Calculated properties

Compound  Symmetry  experiment  Theory  Remark  Formation energy [eV/atom]
CdZn3SeS2Te  Cm, monoclinic  -  PBEsol  -  -0.57
BeZnSn2Sb3P  P1  -  PBEsol  -  -0.02
ZrTa3Si4Te4  I4mm, tetragonal  -  r2SCAN+rVV10  -  -0.54
CsAgH2I4  I422, tetragonal  -  MS0  -  -0.37
LaPt2Zn3  P6/mmm, hexagonal  -  MS-PBEl  -  -0.72
RbPtF6  R-3m, rhombohedral  -  OFR2  doubtful: it includes the strain energy of another functional's geometry  -1.73
Ca6SnO8  Fm-3m, cubic  -  rSCAN  doubtful: it includes the strain energy of another functional's geometry  -3.02
SiSe2 (silicon diselenide)  P41212, tetragonal  SiSe2 (Ibam): formation enthalpy -180 kJ/mol (298 K, thermochemical tables)  OFR2  -  -0.11
InAlAsP  Pmmn  -  PET-OMAD-S (machine-learned potential)  doubtful: the cells may differ in a second way, such as a distortion that only some of them made, so their differences needn't come from the stated change  -0.15
La2AgP2O  C2/m  -  HSE06  doubtful: it includes the strain energy of another functional's geometry  -1.82
CuCo2Al3  P4/mmm, tetragonal  -  LDA  doubtful: it includes the strain energy of another functional's geometry  -0.51
InGa3NAs3  Amm2, orthorhombic  -  LDA  doubtful: it includes the strain energy of another functional's geometry  -0.08
SrI2 (strontium iodide)  P-62m, hexagonal  SrI2 (Pbca): formation enthalpy -558.1 kJ/mol (298 K)  MACE-MPA-0 (machine-learned potential)  -  -1.81
NaLi3Be2S4  Cm, monoclinic  -  PET-MAD-S 1.6 (machine-learned potential)  -  -1.34
BeHgZn2S4  R3m, rhombohedral  -  LDA  -  -0.73
CdHg3TeSe3  Cm  -  r²SCAN  -  -0.35